DFT results

Li4OsH6 in R-3c, No. 167, point defect Ir_{Os}, 1 of 4 replaced; DFT (r2SCAN) (remark: doubtful); a: 8.198 Å; cell length c: 10.09 Å; per-atom volume change ΔV/V0: 0.002 %
Sc4Pd2AuAg in R-3m, No. 166, neutral point defect Pd_{Au}, 32-atom supercell, elemental reference states; DFT-PBEsol; formation energy: -0.2 eV
InGa5Al2As8 in R3m, No. 160, point defect Si_{Al} (site 1 of 2), 1 of 6 replaced; DFT (r2SCAN) (remark: doubtful); substitution energy: 2.1 eV
Pb2CdSnTe4 in R3m, No. 160; MACE-MPA-0 (machine-learned potential); Voigt–Reuss–Hill shear modulus: 14.40 GPa; VRH Young's modulus: 38.58 GPa; elastic stiffness coefficient c11: 56.98 GPa; elastic stiffness coefficient c12: 32.51 GPa; elastic stiffness coefficient c13: 30.64 GPa; elastic stiffness coefficient c33: 59.98 GPa
NaBaHgBi in F-43m, No. 216, neutral point defect V_{Na}, supercell size: 32 atoms; DFT (r2SCAN); mean radial displacement of the defect's first coordination shell (positive outward): 0.037 Å; max. displacement of host atoms: 0.070 Å
ScS in P63/mmc, (10-10) surface, 12.3 Å film; DFT-PBEsol; surface energy per unit area: 1.0 J m⁻²
Y3Ni8Ag in R3m, No. 160, point defect Sr_{Y} (next to 12 Ni and 4 Y), 1 of 9 replaced; DFT-PBEsol; substitution energy: 1.6 eV
Cu3Sn(100) slab in I4/mmm, No. 139, slab thickness = 3.8 Å; DFT (r2SCAN); computed band gap: 0.0 eV [lab value: bulk Cu3Sn (Cmcm): band gap 0 eV (metallic, no gap)]